Computed values

At the PBEsol+DMFT level, the Pd-Co compound Pd$_3$Co$_2$ [Cmmm] shows a largest persistent d-electron local moment in the paramagnet of 1.685 Bohr magnetons, a maximum equal-time d-shell moment of 1.931 Bohr magnetons and a quasiparticle mass renormalisation of 4.223.

At the DFT-PBEsol level, Mg$_4$Sn$_2$S$_3$Te$_3$ [P3m1] shows a formation enthalpy of -0.82 eV/atom.

According to DFT-PBEsol, MgCdZn4Se6 [P3m1] (-1.5% uniaxial strain along [1-100]) has a hole effective mass (harmonic mean over directions) of 0.348 m₀, a strain-induced change in total energy of 1.143 meV/atom and a σ (uniaxial, tension positive) of -0.944 GPa.

At the rev-vdW-DF2 level, the Nb-V-Co compound NbV$_4$Co [F$\bar{4}$3m] shows a DOS within ~0.2 eV of E$_F$ of 1.310 states/eV per atom, a degree of spin polarisation around E$_F$ of 3.54 % and a max. atomic spin moment m$_s$ of 1.069 Bohr magnetons.

According to PBEsol+D3(BJ), C$_8$H$_6$Se$_2$ [P2$_1$/c] (at 1.5 GPa) has a cell volume per atom of 10.3 A^3/atom.

At the PET-OMat-S (machine-learned potential) level, the lithium tantalum oxide LiTaO$_3$ [Pnma] shows a cell volume per atom of 10.7 A^3/atom. Experimentally, LiTaO3 (R3c) has a volume of 10.56 Å³/atom (diffraction).

At the HLE17 level, GeTiO3 [P4mm] shows an absorption edge at α = 10 μm⁻¹ of 2.960 eV, a reflectance (589 nm) of 18.20 %, a n(589 nm) of 2.488, an optical constant k at λ = 589 nm of 0.000, a n(193 nm) of 2.704 and an optical constant k at λ = 193 nm of 1.710.

At the DFT-PBEsol level, the W-Fe-Ni compound WFe$_2$Ni [P4/mmm] ((001) plane strained biaxially by -1.6%) shows a net magnetization of 0.41 μB per atom.

According to r2SCAN+D3(BJ), GeAsSe [Pnna] ((001) plane strained biaxially by +2.25%) (remark: doubtful) has a hole effective mass (harmonic mean over directions) of 0.638 m₀.

According to DFT-HSE06, the Co-Ru-Al compound CoRuAl [P3m1] has a calculated band gap E$_g$ of 0.00 eV.

According to DFT-r2SCAN, ReSTe [F$\bar{4}$3m] (-1.5% [110] uniaxial strain) has a strain-induced change in total energy of 2.002 meV/atom and a σ (uniaxial, tension positive) of -1.999 GPa.

At the DFT-PBEsol level, the niobium cobalt silicide NbCoSi [F$\bar{4}$3m] shows an effective mass of electrons of 0.21 m₀.

According to DFT (LDA), Cd4Sn3S7 [Imm2] has a cell volume per atom of 21.0 A^3/atom.

At the HISS level, NbZrSTe$_3$ [P3m1] (constrained to the NbPtSTe$_3$ lattice) shows a calculated band gap E$_g$ of 0.00 eV.

According to MGGAC, the Ba-Mg-In-Sn compound Ba$_2$Mg$_4$InSn$_3$ [P$\bar{4}$m2] has a DOS within ~0.2 eV of E$_F$ of 0.316 states/eV per atom.

At the rev-vdW-DF2 level, Zr$_3$S$_3$Se$_2$Te [P3m1] shows a cell volume per atom of 24.5 A^3/atom.